Compound; Symmetry; System; Method; Remark; Result; lab value
CdZnAsF; P6̄m2, hexagonal; at 6 GPa; r2SCAN; -; electronic density of states near the Fermi level (within about 0.2 eV) 0.065 states/eV per atom; -
potassium silver iodide (KAg₂I₃); Cmcm, orthorhombic; -; SevenNet-0 (machine-learned potential); -; "polycrystalline shear modulus in the Voigt-Reuss-Hill approximation 3.12 GPa; modulus of elasticity (Hill average) 8.42 GPa; VRH Poisson's ratio 0.348; longitudinal wave speed cL in a polycrystal 1.740 km s⁻¹; S-wave velocity of the polycrystalline material 0.841 km s⁻¹; Debye temperature from elastic constants 82.40 K"; -
CsKMgSe2; P-4m2; -; r2SCAN; -; E_f -1.0 eV per atom; -
ZrS2; -; sheet, -1.5% biaxial strain in its plane; SevenNet-l3i5 (machine-learned potential); -; "energy difference ΔE with respect to the unstrained lattice 4.960 meV per atom; avg. in-plane σ2D (tension > 0) -1.387 N/m"; -
yttrium oxide (Y₂O₃); R3̄c, rhombohedral; +1.5% biaxial strain in the (0001) plane; GLLB-SC; -; computed smallest direct gap 7.981 eV; unstrained Y2O3 (cubic, Ia-3): band gap = 5.6 eV
NbSiC₂; P3m1, trigonal; -; SCAN; -; E_f 0.1 eV per atom; -
rock-salt SrS; Fm3̄m, cubic; at 1.5 GPa; PBE+D3; -; harmonic average of the effective mass of holes over crystal directions 0.504 m_e; -
InGaPSb; P3m1; -2.4% biaxial strain in the (0001) plane; PBEsol; -; strain along the (0001) plane normal 1.155 %; -
Sc₂FeO₃S; P6̄m2, hexagonal; -; PBEsol; -; computed electronic band gap 0.0 eV; -
Ga₂B₂N₃P; Pmm2, orthorhombic; -; rev-vdW-DF2; -; "cell parameter a 3.053 Å; length of lattice vector b 6.707 Å; c-axis length 5.334 Å; mass density 3.559 g/cm3; mean distance to the closest neighbouring atom 1.709 Å"; -
CaF2-type CoSi₂; -; +1.5% uniaxial strain along [110]; LDA; -; lowest zone-center optical phonon frequency (negative if imaginary) 332.2 cm⁻¹; -
NaCl-type KH; -; -; PET-OMAD-S (machine-learned potential); -; "longitudinal wave speed cL in a polycrystal 4.337 km s⁻¹; S-wave velocity of the polycrystalline material 2.670 km s⁻¹; Debye temperature from elastic constants 312.9 K"; -
lanthanum bismuth aluminum oxide (LaBiAl₂O₆); I4̄2m, tetragonal; -0.5% uniaxial strain along [001]; SevenNet-0 (machine-learned potential); -; "energy difference ΔE with respect to the unstrained lattice 0.175 meV per atom; uniaxial normal stress (compression negative) -1.032 GPa"; -
Al₃Ga₃N₄As₂; Amm2, orthorhombic; at 20 GPa; PET-OMAD-S (machine-learned potential); -; volume 13 Å3/atom; -
gamma′-Ni₃Al; Pm3̄m, cubic; -; revPBE; -; "electronic density of states near the Fermi level (within about 0.2 eV) 1.029 states/eV per atom; average band velocity magnitude at EF 2.163 10⁵ m/s; spin polarization near the Fermi level -28.56 %; maximum atom-resolved spin moment 0.163 μB"; ordered moment = 0.075 μB (cubic Cu3Au type (L1_2), for Ni, magnetisation)
calcium palladium silicide (CaPd₂Si₂); I4/mmm, tetragonal; -; PBEsol; -; electronic density of states near the Fermi level (within about 0.2 eV) 0.514 states/eV per atom; -
wurtzite CdS; -; -; PBEsol+U; -; volume 25 Å3/atom; volume = 25.12 Å³/atom (diffraction)
Sr2ScNbO6; Amm2; -; LDA; -; volume 13 Å3/atom; -
vanadium cobalt nickel silicide (VCo₂NiSi₂); P2₁/m, monoclinic; +0.5% uniaxial strain along [001]; PET-OMat-S (machine-learned potential); -; "energy difference ΔE with respect to the unstrained lattice 0.193 meV per atom; uniaxial normal stress (compression negative) 1.097 GPa"; -
hafnium niobium aluminum carbide (HfNbAlC); P3̄m1, trigonal; +3% uniaxial strain along [0001]; PET-MAD-S 1.6 (machine-learned potential); -; volume 16 Å3/atom; -
barium copper titanium oxide (BaCuTiO₄); I4mm, tetragonal; -; PBEsol; -; "cell parameter a 3.714 Å; c-axis length 12.67 Å; mass density 5.943 g/cm3; mean distance to the closest neighbouring atom 2.036 Å; shortest bond length from Ti to its first coordination sphere 2.025 Å; longest Ti–X distance (X = first-shell neighbor) 2.025 Å"; -
WMo3S3Se5; P3m1; -1.2% biaxial strain in the (0001) plane; GFN1-xTB (tight binding); doubtful: it relaxed to a cell whose proportions differ from the given one's by over 8%; volume 18 Å3/atom; -
full-Heusler LiIrGa₂; -; -; BLYP; -; "electronic density of states near the Fermi level (within about 0.2 eV) 0.440 states/eV per atom; average band velocity magnitude at EF 7.299 10⁵ m/s"; -
aluminum oxide (Al₂O₃); R3̄, rhombohedral; -; CHGNet 0.3.0+D3(BJ) (machine-learned potential); -; volume 9 Å3/atom; Al2O3 (R-3c): volume = 8.47 Å³/atom (diffraction)
Ga₂SeS; P3m1, trigonal; -; HSE06@PBE; -; computed electronic band gap 1.7 eV; -
nickel yttrium oxide (NiY₂O₄); I4/mmm, tetragonal; -; PBEsol; -; net magnetic moment μ 0.1 μ_B/atom; -
hafnium zirconium chloride (HfZrCl₈); P1̄, triclinic; -3.6% biaxial strain in the (100) plane; PBE+D3(BJ); doubtful; harmonic average of the effective mass of holes over crystal directions 1.557 m_e; -
rhodium gallium arsenide (Rh₅Ga₂As); Pbam, orthorhombic; +1.5% biaxial strain in the (100) plane, other dimensions held; PBEsol; doubtful; energy difference ΔE with respect to the unstrained lattice 8.928 meV per atom; -
SeVO₄F; C2/c, monoclinic; -; PBE+U; -; maximum atom-resolved spin moment 1.880 μB; -
TaSbO5; P2/m; -; MACE-MPA-0 (machine-learned potential); -; lowest zone-center optical phonon frequency (negative if imaginary) -141.6 cm⁻¹; -
indium gallium aluminum selenide (In₂GaAlSe₆); P6̄m2, hexagonal; -; PBE; -; E_f -0.5 eV per atom; -
W₃S₄Se₂; -; sheet; GFN1-xTB (tight binding); -; effective mass of electrons 0.42 m_e; -